Computed values

1. zirconium nitride (space group Fm-3m, #225), on the lattice of TiN: MACE-MPA-0 (machine-learned potential) K0 677 GPa [experiment: unstrained ZrN (cubic rocksalt, Fm-3m): bulk modulus = 249 GPa]
2. wurtzite GaN (space group P63mc), +3% biaxial strain in the (0001) plane: DFT (PBE) unit cell dimension a 3.315 Å, lattice parameter c 5.176 Å, crystallographic density Dx 5.643 g/cc, mean nearest-neighbour (NN) spacing 1.982 Å, d_min(Ga–first shell) 1.982 Å, maximum first-shell Ga–neighbour separation r_max 2.008 Å [experiment: unstrained GaN (P63mc): density = 6.15 g/cm³ (298 K); unstrained GaN (wurtzite, P63mc): a = 3.189, c = 5.186 Å (quoted experimental value)]
3. Co4GeSi3 (space group R3), +3% biaxial strain in the (0001) plane, other dimensions held: GFN1-xTB (tight binding) E_strained − E_unstrained 24.66 meV per atom, ⟨σ∥⟩ (tension positive) 10.33 GPa
4. hafnium titanium chromium nitride (Hf2TiCrN4) (space group P2/m, #10): DFT (PBE) volume per atom 10.5 Å³ per atom
5. CuZnO2 (space group P3m1): DFT (PBEsol) electronic DOS in a window of about ±0.2 eV centered on the Fermi energy 0.627 states/eV per atom, Fermi velocity averaged over the Fermi surface 2.249 10⁵ m/s
6. ordered InGa0.5Al0.5O3 (space group R3, #146): PBE+D3 orientationally averaged effective hole mass (harmonic average) 1.969 m0
7. scandium gallium oxide (ScGa3O6) (space group Cm, #8): DFT (PBEsol) mean Sc-site bond distance (CN = 6) 2.115 Å
8. ZrSnS3Se (space group P3m1, #156): HSE06 hybrid DFT calculated energy band gap 1.15 eV
9. lithium metaarsenite (space group R-3m, #166), on the lattice of LiSbO2: GW (G0W0@PBE) calculated energy band gap 1.04 eV
10. ZrAu4 intermetallic (space group Pnma, #62), +2.25% shear strain between [100] and [010]: EAM (force field) E_strained − E_unstrained 0.549 meV per atom, σ_shear 0.399 GPa
11. copper chromium aluminum telluride (CuCr4AlTe8) (space group F-43m, #216), +2.4% uniaxial strain along [110], other dimensions held: MACE-MPA-0 (machine-learned potential) E_strained − E_unstrained 3.784 meV per atom, applied uniaxial stress (σ > 0 for tension) 1.930 GPa
12. MoReS2Se2 (space group P3m1): r²SCAN+rVV10 electronic DOS in a window of about ±0.2 eV centered on the Fermi energy 0.592 states/eV per atom
13. Sn2CN4 (space group Aea2): DFT (PBEsol) volume per atom 18.8 Å³ per atom
14. SnZnSSe, isolated sheet: HSE06 hybrid DFT (remark: doubtful) ionization energy 5.19 eV
15. B2 ruthenium aluminide, +2.4% biaxial strain in the (001) plane: revTPSS (remark: without LO-TO splitting) top zone-centre optical mode 313 cm-1
16. Co3Ag2Cu (space group P3m1), +1.6% biaxial strain in the (0001) plane: DFT (PBE) strain perpendicular to the (0001) plane -1.252 %